Computed values

Zn₄MgSeS₂Te₂ (Cm) was studied in SevenNet-0 (machine-learned potential), where its average volume per atom equals 25.0 A^3/atom. Within DFT (r2SCAN), Cd4SeS3 (P-43m) is found to have an average volume per atom of 26.3 A^3/atom. Al₄W₂Nb₅Ti (I4mm) was studied in r2SCAN+SOC, where its average volume per atom equals 16.6 A^3/atom. Within DFT (PBEsol), LuAuOS (Cmme) is found to have an average volume per atom of 16.6 A^3/atom. InAuNiPd (Pmmm) (-3% biaxial strain in the (001) plane) was studied in HSE03, where its average volume per atom equals 15.2 A^3/atom. Within GAM, YAlGa (P-6m2) (remark: doubtful: it relaxed to a cell whose proportions differ from the given one's by over 8%) is found to have an average volume per atom of 19.8 A^3/atom. Within rMS-RPBEl, AlB2-type tantalum diboride (-2% uniaxial strain along [11-20]) is found to have an average volume per atom of 9.1 A^3/atom. In the lab, unstrained TaB2 (P6/mmm) shows a volume of 8.90 Å³/atom (diffraction). Hg₂Zn₂STe₃ (R3m) was studied in DFT (PBEsol), where its average volume per atom equals 28.8 A^3/atom. NaBrF2 (P63/mmc) (-1.5% uniaxial strain along [0001]) was studied in BEEF-vdW, where its average volume per atom equals 19.4 A^3/atom. RbBrF₂ (P6₃/mmc) was studied in DFT (r2SCAN), where its average volume per atom equals 27.0 A^3/atom. Within DFT (LDA), IrNbTa₂ (Fm3̄m) is found to have an average volume per atom of 16.2 A^3/atom. TlBa₂KI₆ (R3) was studied in DFT (r2SCAN), where its average volume per atom equals 52.6 A^3/atom. Ga₂ZnCuSr (I4̄m2) was studied in DFT (PBEsol), where its average volume per atom equals 19.0 A^3/atom. HfWSi (Ima2) was studied in DFT (PBEsol), where its average volume per atom equals 16.0 A^3/atom. Within DFT (PBEsol), VHfWO₆ (P312) (remark: not the ground state) is found to have an average volume per atom of 10.9 A^3/atom. Within hybrid DFT (HSE06), Zr4GeSi (I422) (-3% biaxial strain in the (100) plane) is found to have an average volume per atom of 18.8 A^3/atom. Within DFT (PBEsol), AlMo (Fd3̄m) is found to have an average volume per atom of 14.7 A^3/atom. K₂CsI₃ (P3̄m1) was studied in DFT (r2SCAN), where its average volume per atom equals 49.0 A^3/atom. SnCoSm₃ (Pm3̄m) was studied in PET-OMat-S (machine-learned potential), where its average volume per atom equals 28.1 A^3/atom. Within r2SCAN+D3(BJ), PtHf₃Se₆Te₂ (P2/m) is found to have an average volume per atom of 26.0 A^3/atom. Within PBEsol+SOC, LaYInZn (F-43m) is found to have an average volume per atom of 25.9 A^3/atom. ZnAu₂Ni (Fm3̄m) was studied in HISS, where its average volume per atom equals 14.6 A^3/atom. SnHf₃O₈ (C2/m) was studied in PET-OMat-S (machine-learned potential), where its average volume per atom equals 12.7 A^3/atom. Within hybrid DFT (HSE06), cuprous tetrachloroaluminate (CuAlCl₄) (I4̄) is found to have an average volume per atom of 27.3 A^3/atom. Measurements on CuAlCl4 (Pna21) find a volume of 25.06 Å³/atom (293 K, diffraction). copper silver sulfide (AgCuS) (Cmcm) was studied in WC (remark: doubtful: it relaxed to a cell whose proportions differ from the given one's by over 8%), where its average volume per atom equals 17.1 A^3/atom. Experiment gives AgCuS (Cmcm) a volume of 18.00 Å³/atom (diffraction). Within SCAN+rVV10, AlGa₂In₂P₅ (I4̄m2) is found to have an average volume per atom of 22.1 A^3/atom. YRhNiIn (Imm2) was studied in SevenNet-l3i5 (machine-learned potential), where its average volume per atom equals 18.1 A^3/atom. Within DFT (PBEsol), PtHf (P2₁/m) (remark: doubtful: it relaxed to a cell whose proportions differ from the given one's by over 8%) is found to have an average volume per atom of 18.3 A^3/atom. In the lab, PtHf (Pm-3m) shows a volume of 16.85 Å³/atom (diffraction). Within DFT (LDA), In₂Cd₂Zn₃S₈ (F222) (-1.2% biaxial strain in the (001) plane) is found to have an average volume per atom of 21.7 A^3/atom. indium monoantimonide (InSb) (Cmcm) was studied in r2SCAN-L, where its average volume per atom equals 29.0 A^3/atom. Experimentally, InSb (F-43m) has a volume of 33.85 Å³/atom (diffraction). AlScYZn (F4̄3m) was studied in DFT (PBEsol), where its average volume per atom equals 20.4 A^3/atom. Within DFT (r2SCAN), gallium(III) antimonide (GaSb) (Pa3̄) is found to have an average volume per atom of 26.5 A^3/atom.